Calculated properties

tetragonal Ge1 Mo1 Si1 [I4mm, no. 107]; r2SCAN; volume: 14.2 Å^3/atom
rhombohedral Cr4 Na3 O12 [R3, no. 146]; r2SCAN; volume: 15.2 Å^3/atom
monoclinic Fe1 Mn1 Ni1 Pt2 [Cm, no. 8]; r2SCAN; volume: 13.7 Å^3/atom
tetragonal barium amide [I4mm, no. 107]; r2SCAN; volume: 11.5 Å^3/atom
hexagonal H1 S1 Sm1 [P6̄m2, no. 187]; r2SCAN; volume: 16.3 Å^3/atom
monoclinic sodium nickel oxide [C2/c, no. 15]; HSE06; volume: 9.7 Å^3/atom [experiment: NaNiO2 (C2/m): volume 9.98 Å³/atom (diffraction)]
orthorhombic zinc indium sulfide [Imma, no. 74]; PBE; volume: 22.0 Å^3/atom [experiment: ZnIn2S4 (R3m): volume 22.65 Å³/atom (diffraction)]
tetragonal Ba5 Pb1 Tl2 [I4/mcm, no. 140]; r²SCAN+rVV10; volume: 43.6 Å^3/atom
cubic Cl6 Co1 Tl2 V1 [Fm3̄m, no. 225]; r²SCAN+U; volume: 24.2 Å^3/atom
monoclinic Ba1 Se4 Y2 [Cm, no. 8]; HSEsol; volume: 31.5 Å^3/atom
orthorhombic indium(III) iodide [Pmmn, no. 59]; r²SCAN+rVV10; volume: 43.2 Å^3/atom
rhombohedral thallium bismuth sulfide [R3̄m, no. 166]; optB86b-vdW; volume: 26.9 Å^3/atom [experiment: volume 26.59 Å³/atom (295 K, diffraction)]
cubic B1 Cl4 Cs1 [F4̄3m, no. 216]; PBE; volume: 35.5 Å^3/atom
elpasolite K₂LiAlF₆; r2SCAN; volume: 11.9 Å^3/atom [experiment: volume 12.06 Å³/atom (diffraction)]
hexagonal Ge1 Rh1 Ti1 [P6̄2m, no. 189]; r2SCAN; volume: 15.1 Å^3/atom
MgTcO3 [R-3]; r2SCAN; volume: 10.7 Å^3/atom
cubic Li9 Mg7 N8 [F4̄3m, no. 216]; PBEsol; volume: 10.1 Å^3/atom
cubic Au1 Bi1 Ca2 [Fm3̄m, no. 225]; r²SCAN+rVV10; volume: 26.6 Å^3/atom
Eu3Al2P4 [C2/c]; r2SCAN; volume: 23.5 Å^3/atom
rhombohedral molybdenum triboride [R3̄m, no. 166]; r2SCAN; volume: 9.1 Å^3/atom
orthorhombic B2 Co1 Ta1 [Pnma, no. 62]; r2SCAN; volume: 9.4 Å^3/atom
tetragonal Ag1 Cs1 Te2 [I4/mmm, no. 139]; r2SCAN; volume: 36.3 Å^3/atom
Mn4Si [I4/m]; r2SCAN; volume: 13.3 Å^3/atom
orthorhombic As2 Cs2 Pt1 [Cmme, no. 67]; r2SCAN; volume: 36.8 Å^3/atom